Simulation summary

1. SnSi2O6 (space group C222): DFT-PBEsol mass density 3.058 g/cm^3, average nearest-neighbor distance 1.661 angstrom, a 5.240 angstrom, lattice parameter b 9.542 angstrom, unit-cell edge length c 5.883 angstrom, average nearest-neighbor distance around Si (CN = 4) 1.628 angstrom
2. Ga4SbAs3 (space group P-43m): DFT-PBE mass density 5.100 g/cm^3, average nearest-neighbor distance 2.535 angstrom, a 5.883 angstrom, average nearest-neighbor distance around Ga (CN = 4) 2.548 angstrom
3. PbScAlSnO6 (space group R3): DFT (r2SCAN) mass density 6.805 g/cm^3, average nearest-neighbor distance 2.027 angstrom, a 5.359 angstrom, unit-cell edge length c 14.54 angstrom, average nearest-neighbor distance around Al (CN = 6) 1.965 angstrom, average nearest-neighbor distance around Sc (CN = 6) 2.151 angstrom
4. Sc4AlInN6 (space group C2/m): DFT-PBEsol mass density 5.113 g/cm^3, average nearest-neighbor distance 2.162 angstrom, a 5.468 angstrom, lattice parameter b 9.368 angstrom, unit-cell edge length c 5.459 angstrom, angle β between the conventional lattice vectors a and c 109.6 degrees
5. Ga3Al2BP6 (space group Cm): DFT-PBE mass density 3.333 g/cm^3, average nearest-neighbor distance 2.213 angstrom, a 6.548 angstrom, lattice parameter b 11.37 angstrom, unit-cell edge length c 6.527 angstrom, angle β between the conventional lattice vectors a and c 109.4 degrees
6. TlInS2 (space group I222): DFT (r2SCAN) mass density 6.077 g/cm^3, average nearest-neighbor distance 2.718 angstrom, a 6.769 angstrom, lattice parameter b 7.854 angstrom, unit-cell edge length c 7.881 angstrom, average nearest-neighbor distance around Tl (CN = 4) 2.967 angstrom
7. Na2TaNbO6 (space group P4/m): DFT-PBEsol mass density 5.804 g/cm^3, average nearest-neighbor distance 2.083 angstrom, a 5.484 angstrom, unit-cell edge length c 3.956 angstrom, average nearest-neighbor distance around Nb (CN = 6) 1.977 angstrom, average nearest-neighbor distance around Ta (CN = 6) 1.980 angstrom
8. Al2B2Sb3P (space group Fmm2): DFT-PBEsol mass density 4.645 g/cm^3, average nearest-neighbor distance 2.231 angstrom, a 7.641 angstrom, lattice parameter b 7.754 angstrom, unit-cell edge length c 11.39 angstrom, average nearest-neighbor distance around Sb (CN = 4) 2.481 angstrom
9. Sc3Ta3AlGaN2 (space group Amm2): DFT-PBEsol mass density 8.748 g/cm^3, average nearest-neighbor distance 2.289 angstrom, a 8.565 angstrom, lattice parameter b 3.254 angstrom, unit-cell edge length c 10.93 angstrom, average nearest-neighbor distance around Al (CN = 8) 2.833 angstrom
10. Ge4ZrNbTi2O16 (space group I222): DFT-PBEsol mass density 4.922 g/cm^3, average nearest-neighbor distance 1.907 angstrom, a 5.310 angstrom, lattice parameter b 9.894 angstrom, unit-cell edge length c 10.61 angstrom, average nearest-neighbor distance around Zr (CN = 6) 2.064 angstrom
11. Hf4C3N (space group Pm-3m): DFT-PBE mass density 12.78 g/cm^3, average nearest-neighbor distance 2.315 angstrom, a 4.631 angstrom, average nearest-neighbor distance around N (CN = 6) 2.315 angstrom, average nearest-neighbor distance around C (CN = 6) 2.315 angstrom
12. In4Ga4As4Bi3Sb (space group R3m): DFT-PBEsol mass density 6.283 g/cm^3, average nearest-neighbor distance 2.566 angstrom, a 8.739 angstrom, unit-cell edge length c 21.41 angstrom, average nearest-neighbor distance around Bi (CN = 4) 2.752 angstrom, average nearest-neighbor distance around Sb (CN = 4) 2.707 angstrom
13. Ta3NbN4O4 (space group Cm): DFT-PBE mass density 7.616 g/cm^3, average nearest-neighbor distance 1.954 angstrom, a 13.15 angstrom, lattice parameter b 3.887 angstrom, unit-cell edge length c 6.766 angstrom, angle β between the conventional lattice vectors a and c 107.7 degrees
14. B2SbP (space group P-4m2): DFT-PBEsol mass density 4.996 g/cm^3, average nearest-neighbor distance 2.065 angstrom, average nearest-neighbor distance around P (CN = 4) 2.015 angstrom, average nearest-neighbor distance around Sb (CN = 4) 2.217 angstrom
15. CaCdBi4O12 (space group Pm): DFT (r2SCAN) mass density 7.639 g/cm^3, average nearest-neighbor distance 2.116 angstrom, a 5.556 angstrom, lattice parameter b 8.004 angstrom, unit-cell edge length c 5.770 angstrom, angle β between the conventional lattice vectors a and c 90.33 degrees
16. Ag6InSn (space group P4/mmm): DFT-PBEsol mass density 10.17 g/cm^3, average nearest-neighbor distance 2.932 angstrom, average nearest-neighbor distance around Ag (CN = 12) 2.940 angstrom
17. TiNbLi2 (space group P4/mmm): DFT-PBEsol mass density 4.301 g/cm^3, average nearest-neighbor distance 2.687 angstrom, average nearest-neighbor distance around Nb (CN = 8) 2.687 angstrom, average nearest-neighbor distance around Ti (CN = 8) 2.687 angstrom
18. La2BiGaBr3 (space group P4/mmm): DFT (r2SCAN) mass density 5.553 g/cm^3, average nearest-neighbor distance 2.992 angstrom, a 6.339 angstrom, unit-cell edge length c 5.924 angstrom, average nearest-neighbor distance around La (CN = 6) 3.100 angstrom, average nearest-neighbor distance around Bi (CN = 6) 3.100 angstrom
19. InAl3As2Sb2 (space group Pm): DFT-PBEsol mass density 4.498 g/cm^3, average nearest-neighbor distance 2.535 angstrom, a 6.965 angstrom, lattice parameter b 4.256 angstrom, unit-cell edge length c 7.338 angstrom, angle β between the conventional lattice vectors a and c 90.16 degrees
20. KRb3H4 (space group Pm-3m): DFT-PBEsol mass density 2.476 g/cm^3, average nearest-neighbor distance 2.928 angstrom, a 5.857 angstrom, average nearest-neighbor distance around Rb (CN = 6) 2.928 angstrom, average nearest-neighbor distance around K (CN = 6) 2.928 angstrom
21. Fe2SbAsS2 (space group P2_1): DFT-PBEsol mass density 6.884 g/cm^3, average nearest-neighbor distance 2.256 angstrom, a 5.823 angstrom, lattice parameter b 5.732 angstrom, unit-cell edge length c 5.824 angstrom, angle β between the conventional lattice vectors a and c 112.4 degrees
22. In3AlN4 (space group Cm): DFT (LDA) mass density 6.433 g/cm^3, average nearest-neighbor distance 2.006 angstrom, a 12.49 angstrom, lattice parameter b 3.391 angstrom, unit-cell edge length c 5.892 angstrom, angle β between the conventional lattice vectors a and c 117.8 degrees
23. CdSnI4 (space group C2/m): rev-vdW-DF2 mass density 5.320 g/cm^3, average nearest-neighbor distance 3.060 angstrom, a 14.08 angstrom, lattice parameter b 4.354 angstrom, unit-cell edge length c 7.652 angstrom, angle β between the conventional lattice vectors a and c 100.5 degrees
24. Ca3NP (space group Pnma): DFT-PBEsol mass density 2.697 g/cm^3, average nearest-neighbor distance 2.486 angstrom, a 6.655 angstrom, lattice parameter b 9.329 angstrom, unit-cell edge length c 6.554 angstrom, average nearest-neighbor distance around P (CN = 12) 3.308 angstrom; vs expt.: a = 6.709, b = 9.452, c = 6.658 Å (powder X-ray diffraction, on the paper's own axes)